PBE gives orthorhombic WTiO4 [Cmmm, no. 65] a mean atomic volume of 11.0 A^3/atom. rigid-ion Morse (force field) predicts that cubic Ti2SrBaO6 [Fm-3m, no. 225] (+2.4% biaxial strain in (110), no Poisson relaxation) has an E(ε) − E(0) of 16.89 meV atom⁻¹ and a mean in-plane stress (negative in compression) of 8.534 GPa. PBE predicts that InAg3O2 [Pmma] has a DOS within ~0.4 eV of E_F of 0.177 states/eV per atom. revPBE gives LaFeIn2 [Cmmm] a theoretical bandgap of 0.00 eV. r2SCAN predicts that TlAu3S2 [C2/m] has an E_f of -0.12 eV atom⁻¹. rigid-ion Morse (force field) predicts that Ba2ZrTiO6 [P4/mmm] (-3% biaxial strain in the (110) plane) has an E(ε) − E(0) of 25.93 meV atom⁻¹ and a mean in-plane stress (negative in compression) of -10.73 GPa. PET-OMat-S (machine-learned potential) gives monoclinic Mo6WC7 [Cm, no. 8] (-2% biaxial strain parallel to (100)) an E(ε) − E(0) of 19.66 meV atom⁻¹ and a mean in-plane stress (negative in compression) of -15.56 GPa. r2SCAN gives a sheet of Hf2ZrS2Se4 a lattice constant a of 6.483 Å, a lattice parameter b of 11.24 Å, a mean nearest-neighbour distance of 2.605 Å, a thickness between the outermost atoms of 3.154 Å, a min. S–1NN distance of 2.543 Å and a distance from S to its farthest first-shell neighbor of 2.569 Å. r2SCAN predicts that tetragonal Ti2CaBaO6 [P4/mmm, no. 123] (uniaxial strain ∥ [110]: -0.8%) (remark: doubtful) has a directional harmonic mean hole mass ⟨1/m_h*⟩⁻¹ of 1.229 mₑ. PBEsol predicts that hexagonal Ti3C2Ge [P63/mmc, no. 194] has a mean atomic volume of 12.0 A^3/atom. WC predicts that RbBr [Pm-3m] (+2.25% shear strain between [001] and [110]) has a theoretical E_g (direct) of 4.499 eV. In experiments on unstrained RbBr (rocksalt, Fm-3m), the band gap is 7.4 eV. PBEsol gives AgCuO [Cmcm] (-3% biaxial strain in the (100) plane) a lattice constant a of 4.786 Å, a lattice parameter b of 5.690 Å, a lattice parameter c of 5.676 Å, a D_calc of 8.054 g cm⁻³, a mean nearest-neighbour distance of 1.967 Å and a min. O–1NN distance of 1.815 Å. LDA gives monoclinic ordered Nb0.5Ta0.5W [P2/m, no. 10] (-2.4% biaxial strain parallel to (001)) a DOS within ~0.2 eV of E_F of 0.637 states/eV per atom and a Fermi velocity averaged over the Fermi surface of 6.230 10⁵ m/s. PBE predicts that a sheet of WSeTe (+1.5% uniaxial strain along a shortest lattice vector) has a work function of 4.60 eV. rev-vdW-DF2 predicts that monoclinic NiN6H12O4 [C2/m, no. 12] (uniaxial strain ∥ [010]: +3.6%) (remark: doubtful) has an average electron effective mass of 5.62 mₑ. PBEsol+D3(BJ) predicts that Ga4Se3S [Pm] has a directional harmonic mean hole mass ⟨1/m_h*⟩⁻¹ of 0.231 mₑ. PBEsol predicts that monoclinic WO2 [P21/c] (on the lattice of HfO2) has a DOS within ~0.4 eV of E_F of 0.729 states/eV per atom. RPBE predicts that antifluorite Li2Se [Fm-3m, no. 225] has a mean atomic volume of 18.9 A^3/atom. In experiments on Li2Se (Fm-3m), the volume is 18.05 Å³/atom (diffraction). PBEsol gives tetragonal GaBiO3 [I4/mcm, no. 140] (at 9 GPa) a theoretical bandgap of 1.28 eV. PBE gives TiN [P63/mmc] (on the lattice of MoN) a net spin moment of 0.14 μB/atom. PBE gives orthorhombic ordered Ga0.2Al0.8P [Imm2, no. 44] (uniaxial strain ∥ [010]: -1%) (remark: doubtful) an average electron effective mass of 0.34 mₑ. SevenNet-l3i5 (machine-learned potential) predicts that orthorhombic SnPbSTe [Pmm2, no. 25] (+1% biaxial strain parallel to (001)) has an E(ε) − E(0) of 1.091 meV atom⁻¹ and a mean in-plane stress (negative in compression) of 0.542 GPa. LDA gives monoclinic Ni2NbZr [Pm, no. 6] a DOS within ~0.2 eV of E_F of 1.103 states/eV per atom and a Fermi velocity averaged over the Fermi surface of 1.879 10⁵ m/s. LDA predicts that monoclinic MnI2 [C2/m, no. 12] (uniaxial strain ∥ [010]: -0.8%) has a mean atomic volume of 30.8 A^3/atom. CHGNet 0.3.0 (machine-learned potential) gives hexagonal IrRu [P-6m2, no. 187] (-3.6% biaxial strain parallel to (0001)) an E(ε) − E(0) of 44.71 meV atom⁻¹ and a mean in-plane stress (negative in compression) of -15.67 GPa. PBE gives In4Ga2SbAs5 [C2] a theoretical bandgap of 0.00 eV. MACE-MPA-0 (machine-learned potential) predicts that tetragonal RuZrSr2O6 [P4/mmm, no. 123] (remark: not the ground state) has a G_VRH of 74.10 GPa, a VRH-averaged elastic modulus E of 191.9 GPa, a second-order elastic constant C11 of 279.4 GPa, a second-order elastic constant C12 of 92.02 GPa, a second-order elastic constant C13 of 90.90 GPa and a second-order elastic constant C33 of 299.2 GPa. PBEsol predicts that tetragonal Y2NiO4 [I4/mmm, no. 139] has a theoretical bandgap of 0.00 eV. HSE06@PBE predicts that an ultrathin sheet of BiSnSbTe4 (+3% in-plane biaxial strain) has an ionization energy of 5.36 eV. HSE03 predicts that rock-salt SnTe has a theoretical bandgap of 0.00 eV. In experiments on it, the band gap is 0.3 eV (NaCl type). PBEsol gives WZ InP (uniaxial strain ∥ [0001]: +3%) an average electron effective mass of 0.04 mₑ. Measurements on InP (P63mc) find an electron mass of 0.078 m_e (nanostructure, along c, magneto-photoluminescence up to 29 T). LDA gives Li2TeO3 [Cc] (+1% biaxial strain in the (100) plane, other dimensions held) an average electron effective mass of 0.88 mₑ.